DFT results

[DFT-LDA] Mo2 Nb1 Si8 W1 [I4/mmm], neutral Si vacancy (VSi) (next to 1 Mo, 2 Nb, 5 Si and 2 W), pure-element reservoirs, 24-atom supercell (remark: doubtful: it includes the strain energy of another functional's geometry): E_form = 3.46 eV
[r²SCAN+SOC] As2 Nb1 Si2 Zr1 [P4mm], substitutional Ti on the Zr site (TiZr), 1 out of 4 (remark: doubtful: it includes the strain energy of another functional's geometry): ΔE_sub = 0.57 eV
[PBEsol+SOC] NaCl-type PuSb: total magnetic moment per atom = 2.33 μB/atom [measured: saturation moment per atom 0.335 μB (magnetization along the easy [100] axis)]
[WC] As1 Ca2 N1 Zn1 [P21/m], (010) facet, thickness t = 5.7 Å: electron affinity = 2.33 eV
[r²SCAN] Fe1 In2 Ti6 [P-62m]: D(E) averaged from about 0.4 eV below to about 0.4 eV above EF = 1.095 states/eV per atom
[r²SCAN] Ag4 Au1 Cu1 Te8 V2 [I-4m2]: volume per atom = 31.1 Å^3/atom
[HSE] Pb2CdSeTe2 [P3m1], S substituting for Te (next to 6 Pb), 1 in 8: theoretical largest Eg near the Fermi energy = 0.764 eV, theoretical HOMO-LUMO energy gap ΔEHL = 0.764 eV
[HSE] Hf3Zr4N7 [R3], Cl substituting for N (site 2 of 3), 1 in 14 (remark: doubtful): ΔE_sub = 4.53 eV
[r²SCAN+SOC] Ga1 Ir1 Zr4 [P4/mcc], neutral Zr antisite on the Ir site (ZrIr), simulation box of 24 atoms: D(E) averaged from about 0.4 eV below to about 0.4 eV above EF = 1.048 states/eV per atom
[r²SCAN] Be2 Hg9 Mg1 S6 Te6 [Cm]: volume per atom = 28.1 Å^3/atom
[TM] Zr2Hf2S6TeSe [Cm]: D(E) averaged from about 0.4 eV below to about 0.4 eV above EF = 0.169 states/eV per atom
[HSE] Cd1 Cu2 Ge1 S1 Te3 [Cm], (010) facet, thickness t = 8.4 Å: theoretical direct band gap = 1.583 eV
[rev-vdW-DF2] InGaAl2Se6 [Cm]: volume per atom = 24.8 Å^3/atom
[GGA-PBEsol] Na10CuAgAs4 [P2/m]: heat of formation = -0.35 eV per atom
[r²SCAN] w-BN, substitutional Cl on the N site (ClN), 1 out of 36: a-axis length = 2.562 Å, cell parameter along the c axis = 4.248 Å, average bond length at the dopant site (4 nearest neighbors) = 1.852 Å, per-atom volume change ΔV/V0 = 2.369 %
[EV93] Ge [P43212], Bi substituting for Ge (site 1 of 2), 1 in 48: theoretical largest Eg near the Fermi energy = 0.544 eV, theoretical HOMO-LUMO energy gap ΔEHL = 0.000 eV
[OFR2] Cr8 N1 [P42/mnm], (100) facet, thickness t = 16.5 Å: work function Φ = 4.74 eV
[PET-MAD-S 1.6 (machine-learned potential)] Ca2Ni3AgSb4 [P-4m2], Au substituting for Ag, 1 in 4: ΔE_sub = -0.21 eV
[PET-OMAD-S (machine-learned potential)] Mo3 Sb2 V3 [R32]: heat of formation = -0.17 eV per atom
[HSE] As2 Ba1 Mg1 Sn1 [Cmc21], (100) facet, thickness t = 4.5 Å (remark: doubtful: it includes the strain energy of another functional's geometry): E_surf = 0.44 J m-2
[vdW-DF2] Pd1 Rh1 Ti4 [P4/mmm], neutral Rh vacancy (VRh), simulation box of 54 atoms: D(E) averaged from about 0.4 eV below to about 0.4 eV above EF = 0.784 states/eV per atom
[r²SCAN] Ru1 Ta5 [P4/mmm], (110) facet, thickness t = 6.8 Å: E_surf = 2.82 J m-2
[HSE06+D3(BJ)] HfZr2SnSe8 [P-3m1]: theoretical largest Eg near the Fermi energy = 1.012 eV, theoretical HOMO-LUMO energy gap ΔEHL = 1.012 eV
[GGA-PBEsol] SrLiAgO2 [P-4m2]: average electron effective mass = 0.58 m₀
[r²SCAN+D3(BJ)] Hf2 S5 Se1 Sn1 [Cm]: heat of formation = -1.38 eV per atom
[HSE12s] B1 Ni2 Pd1 [Cmcm], substitutional C on the B site (CB), 1 out of 6 (remark: doubtful: it relaxed to a cell whose proportions differ from the given one's by over 8%): D(E) averaged from about 0.4 eV below to about 0.4 eV above EF = 0.322 states/eV per atom
[GGA-PBEsol] In3 Sn4 Ti4 Tl1 [Cm]: D(E) averaged from about 0.4 eV below to about 0.4 eV above EF = 0.604 states/eV per atom
[PBEsol+D3(BJ)-ATM] Al16 Hf3 Ir2 Ti1 [I4mm]: D(E) averaged from about 0.4 eV below to about 0.4 eV above EF = 0.389 states/eV per atom, mixing energy relative to Hf2IrAl8 and Ti2IrAl8 in the P4/mmm structure = 2.143 meV atom⁻¹
[r²SCAN] Al2 Ni1 Ti1 [P3m1], (11-20) facet, thickness t = 9.8 Å: E_surf = 1.45 J m-2
[EAM (force field)] Fe3 Ni7 [C2/m]: volume per atom = 10.4 Å^3/atom
[r²SCAN] hexagonal CdSe, substitutional vanadium on the Cd site, 1 out of 18 (remark: doubtful: the k-mesh, or the interpolation on it, may be too coarse): average bond length at the dopant site (4 nearest neighbors) = 2.521 Å
[SevenNet-l3i5+D3(BJ) (machine-learned potential)] Cs3 I6 La1 [P42/m], substitutional Br on the I site (BrI) (5-fold site), 1 out of 24: ΔE_sub = -0.48 eV